AuCu₂Ag₄In₂ intermetallic (Cm, No. 8) was studied in r2SCAN meta-GGA, where its density equals 10.71 g/cm³, its mean distance to the nearest neighbour equals 2.830 Å, its lattice constant a equals 9.206 Å, its lattice constant b equals 4.037 Å, its lattice constant c equals 8.732 Å and its β of the conventional cell equals 109.8 °. Within HSE06 hybrid DFT, wolframite-type nickel(II) molybdate (remark: not the ground state) is found to have a calculated widest gap near the Fermi level of 3.105 eV, a calculated gap between filled and empty levels of 3.105 eV and a largest spin moment on one atom of 1.746 μB. As measured, it has a band gap of 1.7 eV (polycrystal, 295 K, optical reflectance edge). As measured, NiMoO4 (C2/m) has an ordered moment of 1.45 μB (for Ni, 1.5 K, neutron powder diffraction).